Formula, Symmetry, System, experiment, Method, Remark, Result
Cu3Fr3Sb2, R-3m, -, -, r2SCAN meta-GGA, -, energy of formation -0.24 eV/atom
Sn2HfSc3C2(11-20) surface, P3m1, 5.0 Å film, -, optB88-vdW, doubtful: it includes the strain energy of another functional's geometry, surface energy 1.90 J/m2
Nb4Ti5, Fmmm, -, -, HSE06 hybrid DFT, -, density of states within about 0.4 eV of the Fermi level 1.151 states/eV per atom
Zr3VS8, R-3m, -, -, rVV10, -, net moment 0.08 μB/atom
ordered Cu2Mo1.5W0.5O7, P1, -, -, DFT (PBEsol), doubtful: the cell isn't fully relaxed, mean electronic relative permittivity 10.89; long-wavelength refractive index (mean over directions) 3.300
CsC, Pnma, "(010) surface, 7.4 Å film", -, PET-MAD-S 1.6+D3(BJ) (machine-learned potential), "doubtful: the cells may differ in a second way, such as a distortion that only some of them made, so their differences needn't come from the stated change", surface energy 0.31 J/m2
BaSr5Sn2Te8, Amm2, -, -, PBEsol0, -, theoretical band gap 2.04 eV
Bi5InMg6(010) surface, P-1, 6.5 Å film, -, vdW-DF-cx, -, density of states within about 0.2 eV of the Fermi level 0.332 states/eV per atom
AuNiPd2(110) surface, P4/mmm, 5.9 Å film, -, HSE06 hybrid DFT, doubtful: it includes the strain energy of another functional's geometry, surface energy 1.19 J/m2
PtF4, I4_1md, -, "PtF4 (Fdd2): volume 12.71 Å³/atom (293 K, diffraction)", SevenNet-0 (machine-learned potential), -, volume 13.6 Å³/atom
In2Ga6Se7S, P3m1, "As substituting for Se (site 3 of 7), 1 in 21", -, r²SCAN+D3(BJ), -, lattice constant a 3.809 Å; lattice constant c 32.11 Å; mean distance from the doped site to its 3 nearest neighbours 2.405 Å; change in volume per atom -0.669 %
Pt2NbMg, P4/mmm, "neutral H interstitial defect, 32-atom cell", -, DFT (PBEsol), -, density of states within about 0.4 eV of the Fermi level 0.413 states/eV per atom
Fr2TaCl6, Fm-3m, "S substituting for Cl, 1 in 24", -, HSE06 hybrid DFT, "doubtful: the cells may be in different spin or electronic states, so their differences needn't come from the stated change", density of states within about 0.4 eV of the Fermi level 0.490 states/eV per atom
RuCs2F2I4, I4/mmm, -, -, HSE06 hybrid DFT, -, energy of formation -1.46 eV/atom
TaTiCu3Ga, Amm2, -, -, PET-OMat-S (machine-learned potential), -, volume 14.4 Å³/atom
Ti2RhSi2, P4/mbm, -, -, DFT-LDA, -, density of states within about 0.2 eV of the Fermi level 0.587 states/eV per atom